{"formula": "In2AlGaSSe3", "sg": "P3m1, no. 156", "case": "uniaxial strain ε = -1.6% along [1-100]", "xc": "PBE+D3(BJ)", "length of lattice vector a [Å]": 3.792, "lattice constant c [Å]": 16.41, "D_calc [g/cm^3]": 4.788, "average nearest-neighbor distance ⟨d_NN⟩ [Å]": 2.523, "minimum distance from Se to its nearest neighbors [Å]": 2.465, "longest Se bond length in the first coordination shell [Å]": 2.619}
{"formula": "strontium copper oxide (Sr2CuO4)", "sg": "I4/mmm, no. 139", "case": "uniaxial strain ε = -1.5% along [001]", "xc": "LDA", "length of lattice vector a [Å]": 3.807, "lattice constant c [Å]": 11.89, "D_calc [g/cm^3]": 5.836, "average nearest-neighbor distance ⟨d_NN⟩ [Å]": 2.030, "minimum distance from Cu to its nearest neighbors [Å]": 1.876, "longest Cu bond length in the first coordination shell [Å]": 1.904, "measured": "unstrained Sr2CuO4 (I4/mmm): a = 3.795, c = 12.507 Å (oxygen content 4-δ)"}
{"formula": "wurtzite cadmium(II) oxide", "case": "(11-20) in-plane biaxial strain of -2%", "xc": "GGA-PBEsol", "length of lattice vector a [Å]": 3.610, "lattice constant c [Å]": 5.574, "D_calc [g/cm^3]": 6.624, "average nearest-neighbor distance ⟨d_NN⟩ [Å]": 2.183, "minimum distance from Cd to its nearest neighbors [Å]": 2.183, "longest Cd bond length in the first coordination shell [Å]": 2.219, "measured": "unstrained CdO (rock-salt, Fm-3m): density 8.15 g/cm³"}
{"formula": "bcc iron", "sg": "Im-3m, no. 229", "xc": "GGA-PBE", "length of lattice vector a [Å]": 2.834, "D_calc [g/cm^3]": 8.149, "average nearest-neighbor distance ⟨d_NN⟩ [Å]": 2.454, "measured": "a = 2.866 Å (bcc, powder XRD), density 7.88 g/cm³ (bcc, 298 K)"}
{"formula": "Chevrel-type LuMo6S8", "case": "(0001) in-plane biaxial strain of +2.4%", "xc": "LDA", "length of lattice vector a [Å]": 9.103, "lattice constant c [Å]": 10.98, "D_calc [g/cm^3]": 6.366, "average nearest-neighbor distance ⟨d_NN⟩ [Å]": 2.409, "minimum distance from S to its nearest neighbors [Å]": 2.382, "longest S bond length in the first coordination shell [Å]": 2.565, "measured": "unstrained LuMo6S8 (rhombohedral, R-3): a = 9.08, c = 11.15 Å (hexagonal axes)"}
{"formula": "AlB3N2P2", "sg": "Pmm2, no. 25", "xc": "PBE+D3(BJ)", "length of lattice vector a [Å]": 3.050, "b [Å]": 6.216, "lattice constant c [Å]": 5.334, "D_calc [g/cm^3]": 2.453, "average nearest-neighbor distance ⟨d_NN⟩ [Å]": 1.605}
{"formula": "TbNi8Si3", "sg": "C2/c", "xc": "GGA-PBE", "length of lattice vector a [Å]": 6.302, "b [Å]": 13.64, "lattice constant c [Å]": 7.476, "angle between the a and c axes of the conventional cell [deg]": 113.6, "measured": "a = 6.32, b = 13.699, c = 7.492 Å (Guinier powder X-ray diffraction, on the paper's own axes)"}
{"formula": "Mg-Fe-Rh-Cu compound Mg7FeRh3Cu3", "sg": "P63/mmc, no. 194", "xc": "GGA-PBE", "length of lattice vector a [Å]": 8.204, "lattice constant c [Å]": 8.026}
{"formula": "WZ indium(III) phosphide", "case": "at p = 1.5 GPa", "xc": "GGA-PBE", "length of lattice vector a [Å]": 4.173, "lattice constant c [Å]": 6.849, "D_calc [g/cm^3]": 4.689, "average nearest-neighbor distance ⟨d_NN⟩ [Å]": 2.558, "minimum distance from In to its nearest neighbors [Å]": 2.558, "longest In bond length in the first coordination shell [Å]": 2.566, "measured": "InP (P63mc): a = 4.142, c = 6.801 Å (nanostructure, X-ray diffraction); InP (cubic -43m, F-43m) at ambient pressure: density 4787 kg/m³, or 4.787 g/cm³"}
{"formula": "C14 SrMg2", "sg": "P63/mmc, no. 194", "xc": "GGA-PBEsol", "remark": "doubtful: the k-mesh, or the interpolation on it, may be too coarse", "length of lattice vector a [Å]": 6.442, "lattice constant c [Å]": 10.16, "measured": "a = 6.43, c = 10.47 Å (C14 (MgZn2 type))"}
{"formula": "SiGeO4", "sg": "I41md, no. 109", "case": "uniaxial strain ε = +1% along [001]", "xc": "GGA-PBEsol", "length of lattice vector a [Å]": 6.078, "lattice constant c [Å]": 5.623, "D_calc [g/cm^3]": 5.266, "average nearest-neighbor distance ⟨d_NN⟩ [Å]": 1.796, "minimum distance from Ge to its nearest neighbors [Å]": 1.875, "longest Ge bond length in the first coordination shell [Å]": 1.889}
{"formula": "NiC3Sb4", "sg": "I-42m, no. 121", "case": "at p = 4 GPa", "xc": "GGA-PBE", "length of lattice vector a [Å]": 5.274, "lattice constant c [Å]": 10.28, "D_calc [g/cm^3]": 6.761, "average nearest-neighbor distance ⟨d_NN⟩ [Å]": 2.239, "average Sb-site bond length (4 nearest neighbors) [Å]": 2.265}
{"formula": "vanadium tantalum niobium oxide (VTa2NbO8)", "sg": "Cmm2, no. 35", "case": "(001) in-plane biaxial strain of +1%", "xc": "GGA-PBEsol", "length of lattice vector a [Å]": 6.798, "b [Å]": 6.864, "lattice constant c [Å]": 5.900, "D_calc [g/cm^3]": 7.645, "average nearest-neighbor distance ⟨d_NN⟩ [Å]": 2.004, "minimum distance from O to its nearest neighbors [Å]": 1.986}
{"formula": "HfPtSe4", "sg": "C2/m", "case": "-0.5% biaxial strain in the (100) plane", "xc": "r²SCAN+D3(BJ)", "length of lattice vector a [Å]": 13.51, "b [Å]": 3.701, "lattice constant c [Å]": 6.170, "D_calc [g/cm^3]": 8.110, "average nearest-neighbor distance ⟨d_NN⟩ [Å]": 2.562, "minimum distance from Se to its nearest neighbors [Å]": 2.537}
{"formula": "bismuth ruthenium oxide (BiRuO3)", "sg": "R3c, no. 161", "case": "(0001) in-plane biaxial strain of -1.5%", "xc": "GGA-PBEsol", "length of lattice vector a [Å]": 5.648, "lattice constant c [Å]": 12.64, "D_calc [g/cm^3]": 10.21, "average nearest-neighbor distance ⟨d_NN⟩ [Å]": 2.083, "minimum distance from Ru to its nearest neighbors [Å]": 2.020, "longest Ru bond length in the first coordination shell [Å]": 2.034}
{"formula": "Ga3PSb2", "sg": "P3m1, no. 156", "xc": "GGA-PBEsol", "length of lattice vector a [Å]": 4.168, "lattice constant c [Å]": 10.23, "D_calc [g/cm^3]": 5.220, "average nearest-neighbor distance ⟨d_NN⟩ [Å]": 2.497, "minimum distance from Sb to its nearest neighbors [Å]": 2.591, "longest Sb bond length in the first coordination shell [Å]": 2.651}